First-principles data

compound	space group	case	functional	remark	calculated VBM–CBM gap [eV]	measured
Ge2Si	Imm2	under uniaxial strain of -4.5% in the [001] direction	TM	-	0.0	-
beta-HfMo2O8	C2/c	-2% biaxial strain in the (001) plane	DD-r2SCANH+SOC	-	5.3	-
Zr2SnPtS8	P3m1	-	r2SCAN+rVV10	-	0.9	-
Cs2ThCl4I2	C2/m	-	HSE06 hybrid DFT	-	5.2	-
TiNbC	Cm	-	r2SCAN+SOC	-	0.0	-
Al3AsSb2	P3m1	-	GGA-PBEsol	-	0.4	-
Na2SrSiO4	I-42m	-	DFT-LDA	-	3.7	-
Rh3In	Pm-3m	-	HSE06 hybrid DFT	-	0.0	-
CoNi7	Fm-3m	fixed CoIr7 cell	HISS	-	0.0	-
monoclinic AgCNS	-	at 12 GPa	MN15	-	4.4	AgCNS (C2/c): band gap 3.4 eV (powder, nanostructure, diffuse reflectance)
ordered In0.6Al0.4P0.4Sb0.6	R3m	biaxially strained by -3% in the (0001) plane	r2SCAN meta-GGA	-	0.0	-
L11 PtCu	-	biaxially strained by +1.5% in the (11-20) plane	DFT-LDA	-	0.0	-
BaCaAu2Ag2	P-3m1	-	r2SCAN meta-GGA	-	0.0	-
ordered Sn0.5Ge0.5Se0.75Te0.25	Pm	-	HSE06 hybrid DFT	-	0.8	-
Ti2VMoN2	Imm2	-	HISS	-	0.0	-
TiPt2Ni	I-4m2	-	DFT-LDA	-	0.0	-
Co3N	P6322	-	rMGGAC	-	0.0	-
Bi2N	I41/amd	-	HSE06 hybrid DFT	-	0.0	-
Cu2HgSiSTe2Se	Cm	-	HSE06 hybrid DFT	-	1.1	-
SrPbP	P4/nmm	-	HSE12s	-	0.0	-
ordered Mg0.6Zn0.4S0.2Te0.8	Cm	-	GW (G0W0 from r2SCAN)	-	3.1	-
Cu2HgSnSe3Te	Cm	biaxially strained by -1.5% in the (010) plane	HSE06 hybrid DFT	doubtful	0.3	-
ordered Zn0.5Hg0.5S	Pmn21	biaxially strained by -0.75% in the (001) plane	HSE06 hybrid DFT	-	1.5	-
LaAu4ZnIn	I-4m2	fixed SrAu4ZnIn cell	DFT-LDA	-	0.0	-